Simulation summary

Formula & Space group & System & experiment & Theory & Remark & Result \\
\hline
Mo$_{3}$Ru$_{3}$P$_{2}$ & Pm, No. 6 & 4 GPa & - & GGA-PBEsol & - & density of states within about 0.2 eV of the Fermi level 0.730 states/eV per atom \\
GeBi$_{2}$Sb$_{2}$S$_{7}$ & P3m1, No. 156 & - & - & GGA-PBEsol & - & mean electron mass 0.21 m_e \\
Ba$_{2}$NbSnO$_{6}$ & P4/mmm, No. 123 & - & - & SevenNet-0 (machine-learned potential) & - & shear modulus (Hill average) 71.56 GPa; Young's modulus (Hill average) 178.1 GPa; elastic constant C11 223.4 GPa; elastic constant C12 57.26 GPa; elastic constant C13 64.24 GPa; elastic constant C33 228.6 GPa \\
niobia (Nb$_{2}$O$_{5}$) & I4/mmm, No. 139 & - & Nb2O5 (C2/c): volume 11.91 Å³/atom (diffraction) & GGA-PBEsol & doubtful & volume 18.7 Å³/atom \\